NiCoMnMo4B7N7Se2S6Cl6 (P3); HSE06 hybrid DFT; computed min. direct gap: 1.83 eV
NiB (Pmma, orthorhombic); r2SCAN meta-GGA; magnetization M: 0.00 Bohr magnetons per atom
Nb2Se5 (Pm); r2SCAN+rVV10 (remark: the magnetic order is undecided); largest atomic magnetic moment: 0.57 Bohr magnetons; magnetization: 0.07 T; magnitude of the spin polarization at the Fermi level: 41 %; energy of the lowest non-ferromagnetic order relative to the ferromagnetic state: 0.0 meV per magnetic atom
CsFeO2 (Pna21); r2SCAN+U; bulk elastic modulus: 40 GPa
Mg2V3Mo6N12 (P-31m, trigonal); GGA-PBEsol; crystal density: 7.02 g/cm3; decomposition energy ΔEd (compound minus competing phases): 135 meV per atom; total DOS at the Fermi energy: 0.39 per eV per atom
Cs2TeO3 (P-3m1, trigonal); r2SCAN meta-GGA; bulk elastic modulus: 21 GPa
ScFe2Ir4Zn (P4/mmm, tetragonal); r2SCAN meta-GGA; shear modulus G: 102 GPa; elastic modulus (E): 265 GPa
FeP2O7 (P21); r2SCAN+U; largest atomic magnetic moment: 4.05 Bohr magnetons; magnetization: 0.00 T; energy of the lowest non-ferromagnetic order relative to the ferromagnetic state: -15 meV per magnetic atom
Li4MgTiGa2 (P-4m2, tetragonal); GGA-PBEsol; volume per atom: 15.9 Å3/atom
BaGa2GeTe5 (Ima2); r2SCAN+rVV10; enthalpy of formation: -0.71 eV atom⁻¹
BaVS3 (Cmcm); r2SCAN+U+rVV10; crystal density: 3.97 g/cm3 [experiment: BaVS3 (hexagonal, P63/mmc): density 4.28 g/cm³ (X-ray diffraction)]
ScCoNi3As4 (P21/c, monoclinic); r2SCAN+rVV10; crystal density: 7.29 g/cm3; decomposition energy ΔEd (compound minus competing phases): 60 meV per atom; cohesive energy Ec: 4.55 eV atom⁻¹; total DOS at the Fermi energy: 0.37 per eV per atom
V6InSn (Pmma); PBEsol+DMFT at 600 K with a fixed double counting, paramagnetic; Eg (DMFT, paramagnetic): 0.0 eV; effective mass enhancement from dynamical mean-field theory: 1.49; Sommerfeld parameter γ per f.u. in dynamical mean-field theory (DMFT): 35.9 mJ/(mol K²); largest DMFT instantaneous local moment m_inst along the spin quantisation axis: 2.01 Bohr magnetons; largest long-lived local moment of the paramagnet along a single axis from dynamical mean-field theory: 0.47 Bohr magnetons
Ni12Ga7GeAs4 (Pm, monoclinic), (101) facet, spin-paired calculation; r2SCAN meta-GGA; surface formation energy: 1.47 J m⁻²
Zn7Fe2O10 (R3m); r2SCANh; volume per atom: 11.4 Å3/atom
Mg10MnBi6Te2 (Pm, monoclinic); r2SCAN+rVV10; largest atomic magnetic moment: 4.34 Bohr magnetons; magnetization: 0.00 T; energy of the lowest non-ferromagnetic order relative to the ferromagnetic state: -123 meV per magnetic atom
GeTa2Te6 (C2/c, monoclinic); r2SCAN+rVV10; crystal density: 6.81 g/cm3; decomposition energy ΔEd (compound minus competing phases): 76 meV per atom; cohesive energy Ec: 4.24 eV atom⁻¹
β-Ga2O3, spin-paired calculation; r2SCAN+rVV10; volume per atom: 10.4 Å3/atom [experiment: Ga2O3 (C2/m): volume 10.44 Å³/atom (273 K, diffraction)]
Zr2IrPtGeAs (P21/m, monoclinic); r2SCAN+D4; magnetization M: 0.00 Bohr magnetons per atom
CaNiO2 (Pmmn, orthorhombic); r2SCAN+U; volume per atom: 11.8 Å3/atom
P2S5 (C2, monoclinic); r2SCAN+rVV10; volume per atom: 23.1 Å3/atom
HfGe3 (Pmma, orthorhombic); r2SCAN meta-GGA; volume per atom: 19.0 Å3/atom
CdCl2-type CoCl2; r2SCAN+U+rVV10; enthalpy of formation: -1.06 eV atom⁻¹ [experiment: formation enthalpy -313 kJ/mol (298 K, assessed thermochemical data)]
Sc2V3Sb4 (P21/m, monoclinic); r2SCAN+rVV10; computed bandgap energy: 0.00 eV